Calculated properties

With r2SCAN0, we obtain for calcium lanthanum indium sulfide (Ca2LaInS4) (P2/m, monoclinic) (ε_biax = +2.4% in the (001) plane) a computed Eg (direct) of 2.058 eV.
With DD-RSH-CAM, we obtain for ordered In0.5Al0.5As (P3m1, trigonal) (ε_biax = -3% in the (11-20) plane) a computed Eg (direct) of 1.439 eV.
With HSE06, we obtain for Al6N5As (R3) (+1% biaxial strain in the (0001) plane, other dimensions held) a computed Eg (direct) of 3.086 eV, a directional harmonic mean hole mass ⟨1/mh*⟩⁻¹ of 0.850 m_0, an E(ε) − E(0) of 3.114 meV/atom and an average in-plane stress (tensile positive) of 4.202 GPa.
With M08-HX, we obtain for In4Al2Sb3As3 (P-4m2) (+2.4% biaxial strain in the (001) plane, other dimensions held) a computed Eg (direct) of 2.426 eV and a median energy of optical transitions of 6.115 eV.
Calculations on sodium silver phosphide (Na2AgP) (Cmcm, orthorhombic) with PBEsol yield a computed Eg (direct) of 0.675 eV.
Calculations on CsTlNaYCl6 (F-43m) with LDA yield a computed Eg (direct) of 4.134 eV.
With PBEsol, we obtain for Al2GeSe (I-42d, tetragonal) (ε_biax = -2.4% in the (001) plane) a computed Eg (direct) of 1.324 eV.
Calculations on beta-gallium(II) selenide ([0001] axis strained by +1%, remaining dimensions unchanged) with B3LYP yield a computed Eg (direct) of 2.268 eV and a median energy of optical transitions of 5.935 eV. When unstrained GaSe (P63/mmc) is measured, the smallest direct gap is 1.97 eV (powder, diffuse reflectance).
Calculations on carbon dioxide (CO2) (Pbcn, orthorhombic) (under 8 GPa) with DD-r2SCANH yield a computed Eg (direct) of 11.57 eV.
Calculations on beryllium zinc selenide (BeZn4Se5) (I-4, tetragonal) with DD-r2SCANH yield a computed Eg (direct) of 3.125 eV.
With HSE06, we obtain for sodium indium fluoride (Na5InF8) (C2/m, monoclinic) (constrained to the Ag5InF8 lattice) a computed Eg (direct) of 6.671 eV.
Calculations on SbNS2F6 (C2/m, monoclinic) with rev-vdW-DF2 yield a computed Eg (direct) of 2.529 eV.
Calculations on lithium hexafluorostannate (Li2SnF6) (R3, rhombohedral) with PBEsol yield a computed Eg (direct) of 5.384 eV.
Calculations on a two-dimensional structure of antimony(III) sulfide (Sb2S3) with HSE06@PBE (remark: doubtful: the cells may differ in a second way, such as a distortion that only some of them made, so their differences needn't come from the stated change) yield a computed Eg (direct) of 2.144 eV.
Calculations on tetradymite-type Bi2Te2Se (ε_[11-20] = +1.5%, uniaxial) with HSE06+D3 yield a computed Eg (direct) of 0.562 eV, an E(ε) − E(0) of 1.804 meV/atom and a longitudinal stress in uniaxial tension (+) or compression (−) of 0.885 GPa. Experimentally, unstrained Bi2Te2Se (kawazulite, rhombohedral tetradymite-type, R-3m) has a band gap of 0.3 eV (single crystal, 295 K, infrared reflectance with Kramers-Kronig analysis).
Calculations on CsLiZrF6 (P312) (+3% biaxial strain in the (0001) plane, other dimensions held) with evGW0@r2SCAN yield a computed Eg (direct) of 11.08 eV.
Calculations on PtLaSbO6 (P312, trigonal) (-2.4% (10-10) biaxial strain, out-of-plane dimension fixed) with HSE06 yield a computed Eg (direct) of 4.453 eV, an E(ε) − E(0) of 18.35 meV/atom and an average in-plane stress (tensile positive) of -8.825 GPa.
Calculations on ordered Rb0.5Na0.5BaP (P-4m2, tetragonal) with r2SCAN yield a computed Eg (direct) of 1.426 eV.
Calculations on C17Fe5PtO16 (P-1) with optB86b-vdW+U yield a computed Eg (direct) of 1.845 eV.
With HSE06, we obtain for cesium potassium iodide (CsK2I3) (P-3m1, trigonal) a computed Eg (direct) of 4.804 eV, a G_Hill of 5.25 GPa, a Hill-averaged Young's modulus of 13.42 GPa, an elastic tensor component C11 of 16.39 GPa, an elastic tensor component C12 of 5.67 GPa and an elastic tensor component C13 of 7.93 GPa.
Calculations on strontium lead tin telluride (SrPb2SnTe4) (P4/mmm, tetragonal) (applied [110]–[001] shear of +0.75%) with HSE12 yield a computed Eg (direct) of 1.200 eV.
With HSE06, we obtain for gallium aluminum arsenide (GaAl2As3) (P3m1, trigonal) a computed Eg (direct) of 1.905 eV.
With r2SCAN0, we obtain for lanthanum scandium aluminum oxide (LaScAl2O6) (R32, rhombohedral) a computed Eg (direct) of 6.782 eV.
Calculations on rubidium cadmium titanium oxide (Rb2CdTiO4) (I-4, tetragonal) with r2SCAN+D3(BJ) yield a computed Eg (direct) of 3.899 eV.